Calculated properties

- InGaN2 in P-4m2, -1% biaxial strain in the (110) plane: r²SCAN calculated energy band gap 0.67 eV [experiment: In0.5Ga0.5N (alloy, wurtzite, P63mc): band gap = 1.75 eV (film, 295 K, optical absorption)]
- layered alpha-lithium metaaluminate: PBE0@PBE calculated energy band gap 9.05 eV
- antifluorite dipotassium sulfide: r²SCAN calculated energy band gap 2.82 eV
- thallium yttrium sulfide TlYS2 in #166: HSE06@PBE calculated energy band gap 2.18 eV
- Zn2STe in #115, ε_biax = +1.5% in the (001) plane: HSEsol calculated energy band gap 1.83 eV [experiment: unstrained ZnS0.5Te0.5 (alloy): band gap = 2.36 eV]
- hcp scandium, -3% axial strain in the [0001] direction: GGA-PBEsol calculated energy band gap 0.00 eV [experiment: unstrained Sc (P63/mmc): band gap = 0 eV (a metal, no gap)]
- BeZnSeTe in #156, ε_biax = -0.75% in the (0001) plane: LDA calculated energy band gap 1.37 eV
- Al2BAs3 in #156, [1-100], [0001] shear strain component = +2.4%: HSE06@PBE calculated energy band gap 1.13 eV
- KLaS2 in R-3m, +1.5% biaxial strain in the (0001) plane: PBEsol+D3(BJ) calculated energy band gap 2.51 eV [experiment: KLaS2 (R-3m): band gap = 3.82 eV (doped, band edge in photoluminescence excitation)]
- GaAl3Sb2As2 in #115: PBE0@PBE calculated energy band gap 2.15 eV
- O3-NaRhO2, ε_biax = -1.5% in the (0001) plane: HSE06@PBE calculated energy band gap 3.16 eV [experiment: unstrained NaRhO2 (R-3m): band gap = 1.8 eV (298 K, UV-vis diffuse reflectance)]
- AlBNP in #156, pressurized to 4 GPa: GW (G₀W₀@PBE) calculated energy band gap 2.01 eV
- 3C-carborundum: r²SCAN calculated energy band gap 1.73 eV [experiment: band gap = 2.2 eV (3C, bulk)]
- gold (Au), pressurized to 3 GPa: GGA-PBEsol calculated energy band gap 0.00 eV [experiment: Au (Fm-3m) at ambient pressure: band gap = 0 eV (a metal, no gap)]
- gallium indium phosphide GaIn2P3 in #156: HSE03 calculated energy band gap 1.26 eV
- zinc monoselenide (ZnSe): r²SCANh calculated energy band gap 2.55 eV [experiment: band gap = 2.8 eV (cubic)]
- double perovskite barium magnesium tungstate, pressurized to 5 GPa: HSE06@PBE calculated energy band gap 4.74 eV
- hafnium(IV) selenide (HfSe2) in #14: HSE06@PBE calculated energy band gap 1.22 eV [experiment: HfSe2 (P-3m1): band gap = 1.1 eV]
- cubic boron monoarsenide in #216, -2.25% axial strain in the [110] direction: GW (G₀W₀@PBE) calculated energy band gap 1.51 eV [experiment: unstrained BAs (zincblende, F-43m): band gap = 1.82 eV]
- zinc-blende cadmium(II) sulfide in #216: HSE calculated energy band gap 1.86 eV [experiment: band gap = 2.42 eV (sphalerite, 298 K)]
- cubic rubidium hexabromostannate(IV): HSE06@PBE calculated energy band gap 2.21 eV
- strontium tungsten sulfide SrWS4 in #88: HSE06@PBE calculated energy band gap 2.10 eV
- InB3N4 in #215: GFN1-xTB (tight binding) calculated energy band gap 3.83 eV
- GaAl2P3 in I-4m2: GW (G₀W₀@PBE) calculated energy band gap 2.24 eV